Simulation summary

HSE03 run on LaBiFe₂O₆ in #146, ↑↓↑↓ spin stacking of (0001) planes finished: calculated band gap = 2.9 eV [lab value: LaBiFe2O6 (orthorhombic perovskite, Pnma): band gap = 2.17 eV (ceramic, UV-Vis-NIR diffuse reflectance)]
RPBE run on NaCl-type lanthanum antimonide (remark: without LO-TO splitting) finished: highest optical phonon frequency at Γ = 112 cm^-1
PET-OMat-S (machine-learned potential) run on Fe₃Pd in #187 finished: G_Hill = 111.5 GPa, E_VRH = 270.9 GPa, C11 = 318.6 GPa, C12 = 77.68 GPa, C13 = 67.87 GPa, C33 = 361.0 GPa
vdW-DF run on colquiriite LiCAF finished: average volume per atom = 12 Å³/atom [lab value: volume = 11.57 Å³/atom (diffraction)]
LAK run on Ga₃Al₃N₅As in #8, (010) biaxial strain, ε = -1% finished: mean density of states in a window of roughly ±0.4 eV centred on EF = 0.021 states/eV per atom
rigid-ion Morse (force field) run on ordered Mg₀.₅Zn₀.₅O in #166, under uniaxial strain of +1.5% in the [0001] direction finished: average volume per atom = 9 Å³/atom
DFT (PBEsol) run on CsCuBr3 in P63/mmc finished: average volume per atom = 29 Å³/atom [lab value: CsCuBr3 (C2221): volume = 30.98 Å³/atom (diffraction)]
PET-OMat-S (machine-learned potential) run on YGa₂AlN₄ in #111 finished: C44 = 72.10 GPa
SevenNet-l3i5 (machine-learned potential) run on In2GaAlSe6 in P-6m2 finished: lowest optical-branch frequency at the BZ center (negative for an imaginary mode) = -118.5 cm^-1
DFT (PBEsol) run on Zr4TaC5 in I4/mmm finished: lattice constant a = 3.267 angstrom, c-axis length = 23.07 angstrom, density = 8.169 g/cm3, average nearest-neighbor distance = 2.272 angstrom
optB88-vdW run on 1T-platinum diselenide, under uniaxial strain of -2% in the [11̄00] direction (remark: doubtful: it relaxed to a cell whose proportions differ from the given one's by over 8%; without LO-TO splitting) finished: highest optical phonon frequency at Γ = 218 cm^-1
HSE06 hybrid DFT run on Hg2SSe in P3m1, +1.2% biaxial strain in the (0001) plane finished: calculated band gap = 0.0 eV
DFT (PBEsol) run on In₆GaAlN₈ in #156 finished: average volume per atom = 14 Å³/atom
r²SCAN0 run on FeAsCl in #31, P = 5 GPa finished: calculated Eg^dir = 2.758 eV
DFT (PBEsol) run on Na4GeO4 in P-1 finished: average volume per atom = 14 Å³/atom
DFT (PBEsol) run on CuMn₄O₈ in #166 finished: density = 4.989 g/cm3, average nearest-neighbor distance = 1.927 angstrom, lattice constant a = 5.666 angstrom, c-axis length = 14.77 angstrom, ⟨d⟩ from the Cu site to its 6 NNs = 2.159 angstrom